Simulation summary

Q: What does r²SCANh give for delafossite AlAgO2 (space group R-3m) ([0001]–[11-20] shear strain: +1.5%)?
A: The computed band-gap energy is 2.63 eV.
Measurements on unstrained AlAgO2 (R-3m) find an optical gap of 3.6 eV (powder, diffuse reflectance).

Task: estimate the r²SCAN+D4 result for K4SeS5 (space group Cm).
Answer: mean clamped-ion dielectric constant 4.003 and orientationally averaged refractive index in the long-wavelength limit 2.001

Q: What does rVV10 give for PtSn2Se6 (space group P-3m1)?
A: The Hill shear modulus is 18.70 GPa, the VRH-averaged elastic modulus E is 48.82 GPa, the stiffness matrix element C11 is 109.6 GPa, the stiffness matrix element C12 is 38.07 GPa, the stiffness matrix element C13 is 26.79 GPa and the stiffness matrix element C33 is 36.55 GPa.

Task: estimate the MS1 result for Al4IrTi (space group Cmmm).
Answer: electronic DOS in a window of about ±0.2 eV centered on the Fermi energy 0.608 states/eV per atom

Task: estimate the r²SCAN+SOC result for ZnGeAsSb (space group Cc).
Answer: computed smallest valence-to-conduction band gap at the same k-point 0.193 eV

Q: What does DFT (r2SCAN) give for Ni4ReSc (space group F-43m)?
A: The electronic DOS in a window of about ±0.2 eV centered on the Fermi energy is 0.870 states/eV per atom, the degree of spin polarisation around EF is -65.78 % and the maximum spin magnetic moment on a single atom is 1.588 Bohr magnetons.

Task: estimate the DFT (PBEsol) result for LiYNa2I5Br (space group P1).
Answer: ΔHf -1.55 eV/atom

Task: estimate the hybrid DFT (HSE06) result for VPd2Zn (space group P4/mmm) (on the lattice of VNi2Zn).
Answer: frequency of the lowest Γ-point optical mode (negative values denote imaginary frequencies) 144.1 1/cm

Task: estimate the DFT (LDA) result for TiS3 (space group P2_1/m) (remark: doubtful: differences from other cells or methods may come from unequal k-meshes, smearings or other settings).
Answer: highest Gamma-point phonon wavenumber of the calculated cell 520.0 1/cm

Q: What does hybrid DFT (HSE06) give for IrLiK2Br6 (space group P-3m1)?
A: The conduction-band effective mass is 0.88 m0.

Q: What does MACE-MPA-0+D3(BJ) (machine-learned potential) give for Ti2ZrHfS8 (space group P3m1) (uniaxial strain ε = -2% along [11-20])?
A: The cell volume per atom is 20.2 Å³ per atom.

Task: estimate the OFR2 result for Au2InSn2Sb (space group P-4m2).
Answer: cell volume per atom 24.7 Å³ per atom

Q: What does hybrid DFT (HSE06) give for Hg4Be2TeSe5 (space group Cm) (biaxial ε∥ = -1.5%, (001) plane)?
A: The computed band-gap energy is 1.02 eV.

Task: estimate the r²SCAN+SOC result for Al4GaInP2Sb4 (space group Cm).
Answer: ΔHf -0.34 eV/atom

Task: estimate the DFT (r2SCAN) result for BaCa3Te4 (space group Pm-3m).
Answer: ΔHf -1.90 eV/atom

Q: What does optB88-vdW give for Zn2LaInSi (space group I4mm)?
A: The ΔHf is -0.36 eV/atom.